At the HSE06 level, NaFeCr2O8 (C2/m) shows a max. atomic spin moment ms of 4.225 μ_B.
At the HSE06 level, SrMnSb2 (No. 129) (+1.5% (001) biaxial strain, out-of-plane dimension fixed) shows a max. atomic spin moment ms of 4.473 μ_B. Experimentally, unstrained SrMnSb2 (orthorhombic Pnma) has an ordered moment of 4 μB (single crystal, for Mn, 80 K, single-crystal neutron diffraction).
At the r2SCAN level, Co3Pd (No. 194) ((0001)-layered antiferromagnetic order) shows a max. atomic spin moment ms of 1.855 μ_B.
At the mTASK level, RbFeGaF6 (No. 149) ([0001], [1-100] shear strain component = +2.4%) shows a max. atomic spin moment ms of 3.822 μ_B.
According to r2SCAN, NpF3 (No. 194) has a max. atomic spin moment ms of 3.965 μ_B.
At the HISS level, MnCo2B4 (No. 71) (++−− spin pattern) shows a max. atomic spin moment ms of 2.920 μ_B.
According to HSE06, La2FeCoO6 (No. 148) has a max. atomic spin moment ms of 4.131 μ_B and a median photon energy hν for optical transitions of 8.348 eV.
At the r2SCAN level, OsCuC5N6O (No. 107) shows a max. atomic spin moment ms of 0.707 μ_B and a median photon energy hν for optical transitions of 6.886 eV.
At the HSE06+D3 level, C4H12Br4FeAs (No. 216) ([001], [110] shear strain component = +4.5%) shows a max. atomic spin moment ms of 3.949 μ_B, an energy relative to the unstrained structure of 0.390 meV per atom and a τ_shear of 0.165 GPa.
At the PBEsol+SOC level, H4NiO2Br2 (No. 12) shows a max. atomic spin moment ms of 1.451 μ_B and a magnitude of the largest atomic orbital magnetic moment of 0.111 μ_B.
According to r2SCAN, RbRh3O6 (No. 12) (using the RbCo3O6 cell parameters) has a max. atomic spin moment ms of 0.491 μ_B.
At the HLE17 level, KAgRuCl6 (No. 149) (remark: doubtful: the cells may be in different spin or electronic states, so their differences needn't come from the stated change) shows a max. atomic spin moment ms of 1.486 μ_B.
At the rVV10 level, beta-oxygen (O) shows a max. atomic spin moment ms of 0.644 μ_B.
According to HSE06, BaCaCo2O8 (C2) (on the lattice of BaCaIr2O8) has a max. atomic spin moment ms of 1.526 μ_B.
According to LDA, Ca3CoO (No. 221) (magnetic ordering: 120° spiral) has a max. atomic spin moment ms of 1.098 μ_B and a relative energy vs. the run started with all spins parallel of 23.25 meV per Co atom.
At the PBE0 level, CdMnSe2 (Cm) (+1.6% biaxial strain in the (001) plane) shows a max. atomic spin moment ms of 4.480 μ_B.
At the HSE06 level, antifluorite K2OsBr6 ([111] axis strained by +2%, remaining dimensions unchanged) (remark: doubtful: the cells may be in different spin or electronic states, so their differences needn't come from the stated change) shows a max. atomic spin moment ms of 1.622 μ_B.
According to PBEsol, MnTiCl6 (R-3) (+3.38% shear strain between [11-20] and [0001]) has a max. atomic spin moment ms of 4.141 μ_B, an energy relative to the unstrained structure of 2.056 meV per atom and a τ_shear of 0.899 GPa.
At the DD-r2SCANH level, Ba2GdSbO6 (No. 123) (P4/mmm-ordered, unlike-pair fraction 67%) shows a max. atomic spin moment ms of 6.789 μ_B.
According to revM06, RaVF6 (No. 166) has a max. atomic spin moment ms of 0.988 μ_B.
According to r2SCAN, Mg2FeO4 (Cmmm) (spins up-up-down) has a max. atomic spin moment ms of 1.915 μ_B and an energy difference E − E(ferromagnetic start) of -87.51 meV per Fe atom.
At the r2SCAN level, H4Pb2CuO4Br2 (No. 99) shows a max. atomic spin moment ms of 0.664 μ_B and a median photon energy hν for optical transitions of 6.892 eV.
According to r2SCAN, CoRuCu10 (No. 6) (remark: doubtful) has a max. atomic spin moment ms of 2.012 μ_B and an energy relative to the ordered Cm structure of -0.586 meV per atom.
According to r2SCAN+D3(BJ), C30H16N9 (No. 2) (under 2 GPa) has a max. atomic spin moment ms of 0.074 μ_B.